## Pt4AgAuIn2 (#123)
PW91 results
density of states within about 0.2 eV of the Fermi energy: 0.188 states/eV per atom

## Ru9Rh (#187)
DFT (r2SCAN) results
density of states within about 0.2 eV of the Fermi energy: 0.828 states/eV per atom

## fluorite-type CoSi2, ε_biax = +2% in the (001) plane
DFT (PBEsol) results
density of states within about 0.2 eV of the Fermi energy: 0.349 states/eV per atom
Fermi velocity averaged over the Fermi surface: 7.296 10⁵ m/s
ΔE vs. the undeformed cell: 7.274 meV atom⁻¹
mean in-plane stress (negative in compression): 4.670 GPa

## CdGeCO (#156)
PW91 results
density of states within about 0.2 eV of the Fermi energy: 0.629 states/eV per atom
Fermi velocity averaged over the Fermi surface: 3.023 10⁵ m/s

## rock-salt LaAs (Fm-3m), +1.5% uniaxial strain along [110]
PBE+D3(BJ) results
remark: doubtful
density of states within about 0.2 eV of the Fermi energy: 0.103 states/eV per atom

## α-Ti (P63/mmc)
RPBE results
density of states within about 0.2 eV of the Fermi energy: 1.028 states/eV per atom
Fermi velocity averaged over the Fermi surface: 2.833 10⁵ m/s

## HfTa3C4 (#12)
TPSS results
density of states within about 0.2 eV of the Fermi energy: 0.290 states/eV per atom

## VWS2Se2, 2D form, uniaxially strained in-plane by +4%, normal to a shortest lattice vector
r2SCAN+SOC results
density of states within about 0.2 eV of the Fermi energy: 0.491 states/eV per atom

## TlSe (#194), ε_biax = +0.5% in the (0001) plane
PBE+D3 results
density of states within about 0.2 eV of the Fermi energy: 0.532 states/eV per atom
Fermi velocity averaged over the Fermi surface: 5.475 10⁵ m/s

## MnRh2Ge (#225), same cell size and shape as MnCo2Ge
DFT (PBE) results
density of states within about 0.2 eV of the Fermi energy: 0.516 states/eV per atom
Fermi velocity averaged over the Fermi surface: 3.711 10⁵ m/s
spin polarisation near the Fermi level: -12.59 %
max. atomic spin moment m_s: 3.387 μ_B

## InNaO (#123), ε_biax = +1.5% in the (001) plane
DFT (PBEsol) results
density of states within about 0.2 eV of the Fermi energy: 0.222 states/eV per atom
Fermi velocity averaged over the Fermi surface: 5.350 10⁵ m/s
ΔE vs. the undeformed cell: 1.990 meV atom⁻¹
mean in-plane stress (negative in compression): 1.302 GPa

## AgIn (#123)
DFT (PBE) results
density of states within about 0.2 eV of the Fermi energy: 0.353 states/eV per atom
Fermi velocity averaged over the Fermi surface: 11.90 10⁵ m/s

## half-Heusler TiNiSb
LAK results
density of states within about 0.2 eV of the Fermi energy: 0.919 states/eV per atom
Fermi velocity averaged over the Fermi surface: 2.809 10⁵ m/s

## Ag5CuSn2 (#6)
PBE+D3(BJ) results
density of states within about 0.2 eV of the Fermi energy: 0.257 states/eV per atom

## TaCu (P4/nmm)
DFT (PBEsol) results
density of states within about 0.2 eV of the Fermi energy: 0.940 states/eV per atom
Fermi velocity averaged over the Fermi surface: 3.168 10⁵ m/s

## InAuNiSn (#156)
DFT (PBE) results
density of states within about 0.2 eV of the Fermi energy: 0.500 states/eV per atom
Fermi velocity averaged over the Fermi surface: 7.643 10⁵ m/s

## NbMo2 (#164), ε_biax = +1.2% in the (0001) plane
WC results
density of states within about 0.2 eV of the Fermi energy: 0.559 states/eV per atom

## Ti2Zr3Al (#155)
DFT (PBE) results
density of states within about 0.2 eV of the Fermi energy: 1.098 states/eV per atom

## CdHgSTe (P4/mmm)
DFT (PBE) results
density of states within about 0.2 eV of the Fermi energy: 0.301 states/eV per atom
Fermi velocity averaged over the Fermi surface: 6.832 10⁵ m/s

## GeSi4C4Sn (#44)
GFN1-xTB (tight binding) results
density of states within about 0.2 eV of the Fermi energy: 0.179 states/eV per atom

## Ni2In-type Mn2Sn
DFT (PBE) results
density of states within about 0.2 eV of the Fermi energy: 0.625 states/eV per atom
max. atomic spin moment m_s: 3.027 μ_B

## SrZrSe3 (P63/mmc)
TPSS results
remark: doubtful
density of states within about 0.2 eV of the Fermi energy: 0.180 states/eV per atom

## WMo (#65), external pressure of 6 GPa
DFT (PBEsol) results
density of states within about 0.2 eV of the Fermi energy: 0.535 states/eV per atom
Fermi velocity averaged over the Fermi surface: 8.039 10⁵ m/s
enthalpy difference with respect to the CuPt-type structure: -420.5 meV atom⁻¹

## TaNbAl6 (#65), ε_biax = -0.75% in the (010) plane
LAK results
density of states within about 0.2 eV of the Fermi energy: 0.115 states/eV per atom

## Co (#225)
DFT (PBEsol) results
density of states within about 0.2 eV of the Fermi energy: 1.141 states/eV per atom
Fermi velocity averaged over the Fermi surface: 3.750 10⁵ m/s
spin polarisation near the Fermi level: -73.99 %
shear modulus (VRH average): 115.4 GPa
Young's modulus (Voigt–Reuss–Hill average): 299.0 GPa
C11: 333.7 GPa
lab value: Young's modulus = 199.7 GPa (β (fcc), 298 K), C11 = 225 GPa (298 K); Co (P63/mmc): shear modulus = 77.5 GPa (0 K)

## LiSc2Ga2 (#127), ε_biax = -2.4% in the (100) plane
DFT (PBE) results
density of states within about 0.2 eV of the Fermi energy: 0.774 states/eV per atom
ΔE vs. the undeformed cell: 8.551 meV atom⁻¹
mean in-plane stress (negative in compression): -2.943 GPa

## B2 GdCu
DFT (r2SCAN) results
remark: doubtful
density of states within about 0.2 eV of the Fermi energy: 0.776 states/eV per atom
spin polarisation near the Fermi level: 12.59 %

## TlGaSeTe (#99)
DFT (r2SCAN) results
density of states within about 0.2 eV of the Fermi energy: 0.364 states/eV per atom
Fermi velocity averaged over the Fermi surface: 7.053 10⁵ m/s

## SnWS3Se (#156)
rev-vdW-DF2 results
density of states within about 0.2 eV of the Fermi energy: 0.230 states/eV per atom

## TiRuNiAl (#99)
DFT (PBEsol) results
density of states within about 0.2 eV of the Fermi energy: 0.380 states/eV per atom

## Hf2NbO6 (#164), ε_[1-100] = +1.5%, uniaxial
DFT (PBEsol) results
density of states within about 0.2 eV of the Fermi energy: 0.687 states/eV per atom
ΔE vs. the undeformed cell: 1.261 meV atom⁻¹
uniaxial tensile stress (negative in compression): 2.856 GPa

## Si5CGe4 (#160), ε_[1-100] = +3%, uniaxial
GFN1-xTB (tight binding) results
density of states within about 0.2 eV of the Fermi energy: 0.049 states/eV per atom